Ca2MnReO6 in R3 / r²SCAN / volume 11.8 Å³/atom
BaSeS₂ in P-42₁m / GGA-PBE / volume 26.2 Å³/atom
RbCr₂O₄ in C2/m / GGA-PBE / volume 14.3 Å³/atom
Ba₂Pt₃Cd₁₄ in R-3m / r²SCAN / volume 22.4 Å³/atom
NbSe₂Cl₂ in C2/m / vdW-DF-cx / volume 23.0 Å³/atom [experimental value: NbSe2Cl2 (P-1): volume 23.68 Å³/atom (diffraction)]
LaGd₃O₄Cl₄ in Amm2 / r²SCAN / volume 18.0 Å³/atom
SrPbHf₂O₆ in Imm2 / r²SCAN+rVV10 / volume 13.7 Å³/atom
Al₂Ti₂O₇ in Cm / r²SCAN / volume 10.5 Å³/atom